Computed values

formula	space group	method	average volume per atom [Å³/atom]	measured
Y2ZnTe	Cmcm	r²SCAN	26.6	-
Ti5Hg2C3	R-3m	PBEsol	13.5	-
AgV2O6	P-1	r2SCAN+U	11.6	-
InAs2Se6	C2/c	r²SCAN	33.0	-
TiTa44B90	C2/m	r²SCAN	9.1	-
dibismuth trimolybdenum dodecaoxide (Bi2Mo3O12)	P21/c	HSE06	14.6	volume = 14.13 Å³/atom (296 K, diffraction)
Sc2Ta2C3	R-3m	r²SCAN	13.4	-
TiMoTc2	Fm-3m	r2SCAN+rVV10	14.7	-
Ca4ZnIn3	P4/mmm	r²SCAN	27.3	-
Ti3C2Sb	P63/mmc	r²SCAN	13.2	-
layered perovskite Ca3Ti2O7	-	r²SCAN	11.9	-
Si2BP	I-42d	r2SCAN+rVV10	15.1	-
spinel Y2MgSe4	-	r²SCAN	28.1	-
Mg2ZnO3	P-3m1	r²SCAN	9.4	-
Mn3Co4Ge	I4/mmm	r²SCAN	11.5	-
niobium indium carbide MAX phase	P63/mmc	r²SCAN	15.8	-